Simulation summary

Experimentally, BN (cubic, F-43m) has an electron affinity of -0.3 eV. At the LDA level, a sheet of BN (P-6m2) (1 layer) shows an electron affinity (EA) of 1.48 eV.

At the PBE+D3(BJ) level, InGa3Se4 (P3m1, #156) shows a unit cell dimension a of 3.835 Å and a unit-cell edge length c of 16.18 Å.

Experiment gives KCl (Fm-3m) an ionisation energy of 8.6 eV (slow-electron absorption). At the GGA-PBEsol level, the (0 0 1) potassium chloride surface (12.5 Å film) shows an ionization potential (IP) of 6.25 eV.

At the GGA-PBEsol level, Nb_Zr in zirconium diselenide (P21/c, #14) (6.25% Nb) (remark: doubtful: the moment doesn't fit the electron count, so bands are partly filled on this k-mesh) shows a total spin magnetic moment of the cell of 0.750 Bohr magnetons and a maximum atom-resolved spin moment of 0.385 Bohr magnetons.

When In0.5Ga0.5N (alloy, wurtzite, P63mc) is measured, the band gap is 1.75 eV (film, 295 K, optical absorption). At the r²SCANh level, InGaN2 (P3m1) shows a calculated band gap E_g of 1.48 eV.

At the HSEsol level, the (010) surface of GeSiN2O (Cm) (8.9 Å film) shows an electron affinity (EA) of 4.16 eV.

According to PBE+SOC, SnSi2Ge5 (P-42m, #111) has a DOS within ~0.4 eV of E_F of 0.045 states/eV per atom.

At the GGA-PBEsol level, S_As in Al2PAs (P-4m2, #115) (1 in 8) shows a unit cell dimension a of 3.912 Å, a unit-cell edge length c of 5.590 Å, a mean dopant–neighbour distance over the 4 closest atoms of 2.436 Å and a change in cell volume per atom of -1.260 %.

According to r²SCAN, the (010) surface of Na2ZnHfO4 (C2/m) (4.7 Å film) has a calculated smallest direct gap of 1.696 eV.

At the LDA level, Co2GeSi (P21, #4) shows a unit cell dimension a of 4.445 Å, a b lattice parameter of 4.446 Å, a unit-cell edge length c of 4.456 Å, a ρ_calc of 8.244 g/cm^3, a mean nearest-neighbour (NN) spacing of 2.306 Å and an angle between the a and c axes of the conventional cell of 90.52 deg.

At the r²SCAN level, In substituting for Hg (site 1 of 3) in Cd3Hg3Se5Te (P3m1) (16.7% In) shows a unit cell dimension a of 4.414 Å, a unit-cell edge length c of 21.79 Å, a mean dopant–neighbour distance over the 4 closest atoms of 2.842 Å and a change in cell volume per atom of 1.123 %.

According to vdW-DF-cx, VNbSe4 (P2/m, #10) has a DOS within ~0.2 eV of E_F of 0.554 states/eV per atom, a spin polarization P close to the Fermi level of 11.82 % and a maximum atom-resolved spin moment of 1.012 Bohr magnetons.

At the GGA-PBEsol level, a slab model of the (11-20) surface of cadmium germanium nitride (about 8 Å thick (on the ordered crystal's own axes), with Hg for the outermost Cd) shows a mean nearest-neighbour (NN) spacing of 1.906 Å, a thickness d from the bottommost to the topmost atom of 7.345 Å and a nearest-neighbor distance between a substituted site and the rest of the film of 2.134 Å.

At the MS2 level, a 2D slab of 2H-tungsten ditelluride (4 layers) shows an ionization potential (IP) of 4.73 eV.

In experiments on Fe (Im-3m), the saturation moment per atom is 2.2 μB (bcc). According to WC, alpha-iron has a magnetic moment of 2.14 μB per atom.

In experiments on Nb (Im-3m), the volume is 18.07 Å³/atom (diffraction). According to PET-OMat-S (machine-learned potential), Nb (Im-3m) has an average volume per atom of 18.3 Å^3/atom.